First-principles data

formula & space group & system & expt. & method & result \\
\hline
titanium technetium germanide (Ti2Tc5Ge2) & P3m1, trigonal & - & - & DFT (PBEsol) & average volume per atom 14.0 Å³/atom \\
titanium cobalt copper antimonide (Ti3Co2Cu2Sb4) & P-4m2, tetragonal & temperature: 300, bands: hse06, carriers: electrons, doping: 19 & - & strained cells' stresses (r2SCAN) & longitudinal modulus M passed to AMSET 201 GPa \\
ScGa2Al & P4/mmm & - & - & r2SCAN meta-GGA & computed E_gap 0.00 eV \\
CaIn3N4 & P-43m & (310) surface & - & r2SCAN+rVV10 & surface energy σ 1.26 J m-2 \\
vanadium tungsten rhenium sulfide (VWReS6) & P6_3/m, hexagonal & - & - & HSE06 hybrid DFT & computed E_gap 1.32 eV \\
AgGe2Br5 & C2/m, monoclinic & - & - & r2SCAN+rVV10 & net magnetic moment μ 0.00 Bohr magnetons per atom \\
tungsten silicide (WSi) & P-6m2, hexagonal & - & - & Boltzmann transport with scattering in proportion to the density of states (r2SCAN's bands fitted to HSE06's, with spin-orbit coupling) & undoped Seebeck coefficient at 600 K (scattering rate proportional to the DOS) 2 μV K⁻¹; thermopower at 600 K for electron doping of 10²⁰ cm⁻³ in the DOS scattering model 1 μV K⁻¹; p-type Seebeck coefficient S (10²⁰ cm⁻³, 600 K, DOS-proportional scattering) 2 μV K⁻¹ \\
thallium cadmium oxide (TlCd4O4) & I4/m, tetragonal & (110) facet & - & DFT (PBEsol) & surface energy σ 0.48 J m-2 \\
V4Mn3Al intermetallic & R3m, rhombohedral & - & - & r2SCAN, quasi-harmonic to first order & direction-averaged linear expansion coefficient α_L(300 K) computed with the r2SCAN functional 13.5 ppm/K; average linear thermal expansion coefficient from 300 to 1000 K calculated with r2SCAN 14.6 ppm/K; average Grüneisen parameter at room temperature (r2SCAN) 1.36; r2SCAN thermal pressure coefficient at room temperature 3.89 MPa/K \\
NaMgH3 & Pnma & - & volume = 11.39 Å³/atom (diffraction) & HSE06 hybrid DFT & average volume per atom 11.0 Å³/atom \\
ringwoodite (Mg2SiO4) & - & - & density = 3.56 g/cm³ (ringwoodite) & r2SCAN meta-GGA & density 3.57 g/cc; formation energy with respect to competing phases 55 meV per atom; cohesive energy of the solid 5.80 eV atom⁻¹ \\
K4Mg3ZnAs4 & P-42m & temperature: 300 & - & r2SCAN meta-GGA & LTC in the direction of easiest heat flow at room temperature from the phonon Boltzmann equation at the r2SCAN level 3.46 W/m-K; Tr(κ_L)/3 of the isotopically pure material at room temperature (BTE, r2SCAN functional) 2.77 W/m-K; four-phonon contribution to the total scattering rate of heat-carrying phonons at room temperature (BTE, r2SCAN) 10.0 %; Λ_50 at room temperature (phonon BTE, r2SCAN) 21.0 nm; κ_lat along the a axis at room temperature from the phonon Boltzmann equation in r2SCAN 3.46 W/m-K; b-axis lattice thermal conductivity at room temperature from the Boltzmann transport equation with r2SCAN 3.46 W/m-K \\